Calculated properties

| Compound | Symmetry | System | Method | Remark | Calculated smallest direct gap [eV] | measured |
|---|---|---|---|---|---|---|
| TiNH | F-43m | +3% shear strain between [001] and [110] | TPSS | - | 0.767 | - |
| monoclinic PbCaSr<sub>2</sub>Te<sub>4</sub> | No. 10 | +1.5% uniaxial strain along [001], other dimensions held | BEEF-vdW | - | 2.221 | - |
| tetragonal Cu<sub>2</sub>AuSbS<sub>4</sub> | No. 121 | +1% uniaxial strain along [001] | HSEsol | doubtful | 0.479 | - |
| rhombohedral YNa<sub>2</sub>KCl<sub>6</sub> | No. 146 | - | HSE06 | - | 6.960 | - |
| orthorhombic YAlO<sub>3</sub> (yttrium orthoaluminate) | No. 62 | +2.4% uniaxial strain along [100], other dimensions held | WC | - | 5.564 | - |
| rhombohedral MgCN<sub>2</sub> (magnesium cyanamide) | No. 166 | - | HSE12s | - | 5.952 | - |
| tetragonal Ga<sub>2</sub>In<sub>3</sub>Sb<sub>5</sub> | No. 119 | - | r2SCANh | - | 0.418 | - |
| trigonal Ba<sub>3</sub>OSe<sub>2</sub> | No. 164 | on the lattice of Ba3OS2 | r2SCAN0 | - | 3.732 | - |
| monoclinic ScSb<sub>2</sub>Se<sub>2</sub>S<sub>2</sub>Br | No. 12 | +2% uniaxial strain along [010], other dimensions held | DD-r2SCANH | - | 2.049 | - |
| cubic GeSi<sub>5</sub>N<sub>8</sub> | No. 216 | at 6 GPa | GW (G0W0@r2SCAN) | - | 5.256 | - |
| α-PbO2-type titanium dioxide | - | - | HSE06 | - | 4.256 | TiO2 (anatase, I41/amd): smallest direct gap = 3.5 eV |
| trigonal Rb<sub>2</sub>SnCl<sub>6</sub> (rubidium hexachlorostannate) | No. 164 | - | CAM-B3LYP | - | 6.760 | Rb2SnCl6 (Fm-3m): optical gap = 4.42 eV (powder, diffuse reflectance) |